{"compound": "ZrSeS", "space_group": "P3m1", "method": "r2SCAN+D4", "lattice thermal conductivity along the a axis at 300 K from the Boltzmann transport equation with r2SCAN [W m⁻¹ K⁻¹]": 11.96, "BTE-calculated b-direction phonon thermal conductivity κ_ph at 300 K in r2SCAN [W m⁻¹ K⁻¹]": 11.96, "c-axis lattice thermal conductivity at 300 K from the Boltzmann transport equation with r2SCAN [W m⁻¹ K⁻¹]": 1.92, "4-phonon to total scattering rate ratio for heat-carrying modes (phonon BTE, r2SCAN, 300 K) [%]": 7.5, "thermal-conductivity-weighted median phonon mean free path at 300 K from r2SCAN BTE calculations [nm]": 57.6, "Tr(κ_L)/3 of the isotopically pure material at 300 K (BTE, r2SCAN functional) [W m⁻¹ K⁻¹]": 8.77}
{"compound": "Mn6CoRu", "space_group": "Cmmm", "system": "(201) surface", "method": "r²SCAN", "surface formation energy [J/m²]": 2.24}
{"compound": "Ti4WC4N", "space_group": "R-3m", "method": "Eliashberg theory (on r2SCAN's linear response, with PBEsol's spin-orbit correction)", "γ (r2SCAN, with SOC correction if any) [mJ/(mol K²)]": 14.58, "anisotropic Migdal–Eliashberg critical temperature T_c (r²SCAN, SOC-corrected where applicable) [K]": 11.2, "electron-phonon mass enhancement parameter λ": 0.84, "superconducting transition temperature from isotropic Eliashberg theory [K]": 10.5, "relative spread of the superconducting gap over the Fermi surface (r2SCAN, with any SOC correction) [%]": 69, "clean-limit London penetration depth (r2SCAN, with any spin-orbit correction) [nm]": 56}
{"compound": "Hf2MoO6", "space_group": "P-1", "method": "r2SCAN+U", "theoretical direct band gap [eV]": 1.57, "theoretical electronic band gap E_g with SOC included [eV]": 1.54}
{"compound": "HfFeGe(11-20) surface", "space_group": "P-62m", "method": "r²SCAN", "surface formation energy [J/m²]": 2.18}
{"compound": "Y5Bi4Se", "space_group": "R-3m", "method": "r2SCAN+rVV10", "magnetic moment [μB/atom]": 0.00}
{"compound": "Na2ZnIn3", "space_group": "R-3m", "method": "r²SCAN", "elastic shear modulus [GPa]": 17, "Young's modulus E [GPa]": 44}
{"compound": "KCdAs", "space_group": "P4/nmm", "method": "r2SCAN+rVV10", "ΔH_f [eV atom⁻¹]": -0.56}
{"compound": "AgSn2Se3", "space_group": "Immm", "method": "r2SCAN+rVV10", "photon-energy span of the hyperbolic band [eV]": 0.00, "C* (CIE L*C*h)": 2, "L* colour parameter": 79, "a* (redness/greenness)": -2, "CIELAB b*": 1, "smallest principal plasma frequency ħω_p [eV]": 3.21}
{"compound": "PbIn2O5(110) surface", "space_group": "Cmcm", "method": "r²SCAN", "ionization potential [eV]": 6.64}
{"compound": "Pb2P2Se6", "space_group": "P2_1/c", "method": "r2SCAN+rVV10", "D_calc [g/cc]": 6.06, "decomposition energy ΔE_d (compound minus competing phases) [meV per atom]": -112, "cohesive energy [eV atom⁻¹]": 3.37, "measured": "density = 6.1 g/cm³ (monoclinic, X-ray)"}
{"compound": "antifluorite Li2O", "method": "HSE06, on the structure from r2SCAN+rVV10, of the electrons alone, at long wavelengths", "HSE06 birefringence": 0.000, "n (HSE06)": 1.640, "measured": "refractive index = 1.644 (at 589 nm, handbook value)"}
{"compound": "Ta3Al", "space_group": "Cmcm", "method": "r²SCAN", "elastic shear modulus [GPa]": 82, "Young's modulus E [GPa]": 216}
{"compound": "Sc7Si2Te2", "space_group": "Imm2", "method": "r2SCAN+rVV10", "D_calc [g/cc]": 4.30, "decomposition energy ΔE_d (compound minus competing phases) [meV per atom]": 36, "cohesive energy [eV atom⁻¹]": 4.90, "total DOS at the Fermi energy [per eV per atom]": 0.622}
{"compound": "Ag2CdGeTe4", "space_group": "I-42m", "method": "HSE", "a-axis lattice thermal conductivity at 300 K (BTE, HSE06) [W m⁻¹ K⁻¹]": 1.44, "κ_lat along the b axis at 300 K from the phonon Boltzmann equation in HSE06 [W m⁻¹ K⁻¹]": 1.44, "BTE-predicted c-direction phonon thermal conductivity κ_ph at 300 K in HSE06 [W m⁻¹ K⁻¹]": 1.13, "thermal-conductivity-weighted median phonon mean free path at 300 K from HSE06 BTE calculations [nm]": 61.7, "average lattice thermal conductivity without isotope scattering at 300 K from the Boltzmann transport equation using HSE06 [W m⁻¹ K⁻¹]": 1.35, "relative contribution of four-phonon processes to the scattering of heat-carrying modes at 300 K, from the Boltzmann transport equation with HSE06 [%]": 24.0}
{"compound": "YMg2In3", "space_group": "P4/mmm", "method": "r²SCAN", "atomic volume [Å³ per atom]": 23.5}
{"compound": "AgCd2InSe4", "space_group": "I-42m", "method": "r2SCAN+rVV10", "atomic volume [Å³ per atom]": 28.0}
{"compound": "PtSiSb", "space_group": "Pbca", "system": "temperature: 300", "method": "HSE", "relative contribution of four-phonon processes to the scattering of heat-carrying modes at 300 K, from the Boltzmann transport equation with HSE06 [%]": 2.8, "thermal-conductivity-weighted median phonon mean free path at 300 K from HSE06 BTE calculations [nm]": 146.2}
{"compound": "V3Ga2N(110) surface", "space_group": "P4_132", "method": "r²SCAN", "vacuum work function [eV]": 4.39}
{"compound": "sarcopside Fe3(PO4)2", "method": "r2SCAN+U", "remark": "the magnetic order is undecided", "maximum on-site magnetic moment [Bohr magnetons]": 3.49, "saturation magnetisation μ_0M_s [T]": 0.31, "magnetic energy difference ΔE = E_other − E_FM (lowest-energy other order) [meV per magnetic atom]": -9}
{"compound": "TiWCu(103) surface", "space_group": "P4/nmm", "method": "r²SCAN", "surface formation energy [J/m²]": 2.59}
{"compound": "B2 MgO", "method": "r²SCAN", "magnetic moment [μB/atom]": 0.00}
{"compound": "Hf3ZrO(-111) surface", "space_group": "P-1", "method": "r²SCAN", "vacuum work function [eV]": 3.31}
{"compound": "B1 HoSe", "method": "r²SCAN", "bulk modulus K [GPa]": 91}
{"compound": "AgInSnSe4", "space_group": "I-4", "method": "r²SCAN", "r2SCAN-calculated ε_inf": 7.43}
{"compound": "Rb2Cd2Si2O7", "space_group": "C2/c", "method": "HSE", "theoretical direct band gap [eV]": 4.28}
{"compound": "K2BeF4", "space_group": "Pnma", "method": "r²SCAN", "elastic shear modulus [GPa]": 19, "Young's modulus E [GPa]": 48}
{"compound": "CaMgSi", "space_group": "Pnma", "method": "r²SCAN", "magnetic moment [μB/atom]": 0.00}
{"compound": "L12 FeNi3(100) surface", "method": "r²SCAN", "surface formation energy [J/m²]": 2.61}
{"compound": "CaBeTe2", "space_group": "I-42d", "method": "HSE", "theoretical bandgap [eV]": 2.49}
{"compound": "Cu7In", "space_group": "Fm-3m", "method": "r²SCAN", "D_calc [g/cc]": 9.16, "decomposition energy ΔE_d (compound minus competing phases) [meV per atom]": 57, "cohesive energy [eV atom⁻¹]": 3.67, "total DOS at the Fermi energy [per eV per atom]": 0.28}
{"compound": "Li2CdSiTe4", "space_group": "I-42m", "method": "r²SCAN", "ΔH_f [eV atom⁻¹]": -0.63}